Compound & Symmetry & System & measured & Theory & Calculated bandgap [eV] \\
\hline
pyrochlore La2Ti2O7 & Fd-3m & +2% biaxial strain in the (110) plane & unstrained La2Ti2O7 (monoclinic perovskite, P21): band gap = 3.8 eV & HSEsol & 4.2 \\
hexagonal N2 Ta1 V1 & P-6, No. 174 & uniaxially strained by +1.5% along [1-100] & - & LAK & 0.0 \\
cadmium(II) iodide & - & two-dimensional crystal, biaxial in-plane strain ε = +2.25% & - & WC & 2.6 \\
GeSiO4 & Cmmm & +3% uniaxial strain along [010], other dimensions held & - & r2SCAN meta-GGA & 3.0 \\
rhombohedral S5 Se3 Sn4 & R3m, No. 160 & uniaxially strained by -0.75% along [1-100] & unstrained SnS1.25Se0.75 (alloy, P-3m1): optical gap = 1.71 eV (300 K, piezoreflectance) & HSE06@PBE & 1.3 \\
In6AlP4As3 & R3m & +0.5% uniaxial strain along [0001] & - & DFT-LDA & 0.2 \\
GaAl3P3As & R3m & +1% uniaxial strain along [0001] & - & DFT-LDA & 1.3 \\
monoclinic Ge2 Si2 Ti3 W1 & Pm, No. 6 & -3.6% biaxial strain in (001), no Poisson relaxation & - & GGA-PBEsol & 0.0 \\
Cd3S2Se & P31m & - & - & DFT-LDA & 0.7 \\
orthorhombic Ir2 P3 Ru1 Sc3 & Amm2, No. 38 & (010) plane strained biaxially by -2% & - & GGA-PBEsol & 0.0 \\
monoclinic indium sesquioxide & C2/m, No. 12 & (100) plane strained biaxially by +1% & unstrained In2O3 (Ia-3): band gap = 2.6 eV & r2SCAN meta-GGA & 1.5 \\
tetragonal Ga1 In2 & I4/mmm, No. 139 & - & - & GGA-PBE & 0.0 \\